{"formula": "SrPbO3", "sg": "Imma", "xc": "hybrid DFT (HSE06)", "theoretical bandgap energy [eV]": 1.1, "experiment": "SrPbO3 (Pnma): band gap 1.76 eV (optical)"}
{"formula": "Magnéli phase V9O17", "case": "(10-4)-oriented surface", "xc": "r²SCAN+U", "remark": "with the H2O split", "adsorption energy E_ads of H2O on a surface metal or metalloid cation [eV]": -1.58, "cation-site adsorption energy of H2O relative to that of NH3 [eV]": 0.13}